First-principles data

Calculations on antifluorite K$_{2}$O with DFT-PBEsol yield a volume of 21.2 Å³ per atom. As measured, it has a volume of 22.22 Å³/atom (diffraction).
Calculations on Li$_{2}$SrO$_{2}$ [#164] with DFT (LDA) yield a volume of 11.5 Å³ per atom.
Calculations on Ti$_{3}$PdNi$_{2}$ [#123] with DFT-PBEsol yield a volume of 13.7 Å³ per atom.
With DFT-PBEsol, we obtain for Ce2Co3IrB4C2 [C222] a volume of 11.1 Å³ per atom.
With DFT-r2SCAN, we obtain for AgInSn$_{3}$ [#12] a volume of 26.3 Å³ per atom.
With BEEF-vdW, we obtain for VSnSe$_{4}$ [#10] a volume of 26.0 Å³ per atom.
With DFT-HSE06, we obtain for Co2Cu2Ni [C2/m] (remark: doubtful: it relaxed to a cell whose proportions differ from the given one's by over 8%) a volume of 12.2 Å³ per atom.
Calculations on RbSbTe2 [R3m] with DFT-PBEsol yield a volume of 36.4 Å³ per atom.
Calculations on Ca4Ag2AuBi [R-3m] with HISS yield a volume of 27.0 Å³ per atom.
Calculations on Nb$_{3}$WNi$_{4}$Ge$_{4}$ [#6] with DFT-r2SCAN yield a volume of 13.9 Å³ per atom.
Calculations on Au5Cu4 [I4/mmm] with EAM (force field) (remark: doubtful: it relaxed to a cell whose proportions differ from the given one's by over 8%) yield a volume of 14.8 Å³ per atom.
Calculations on TiSiO$_{4}$ [#65] with rigid-ion Morse (force field) yield a volume of 9.4 Å³ per atom.
With r2SCAN+D3(BJ)-ATM, we obtain for InGa$_{4}$NAs$_{4}$ [#8] a volume of 20.7 Å³ per atom.
With DFT-PBEsol, we obtain for CrRu$_{2}$ [#62] a volume of 12.8 Å³ per atom.
Calculations on BaCdO$_{2}$ [#62] with DFT-r2SCAN yield a volume of 17.0 Å³ per atom. In the lab, it shows a volume of 16.86 Å³/atom (diffraction).
With DFT-HSE06, we obtain for Be$_{4}$Sn$_{4}$P$_{4}$BiSb$_{3}$ [#1] a volume of 23.7 Å³ per atom.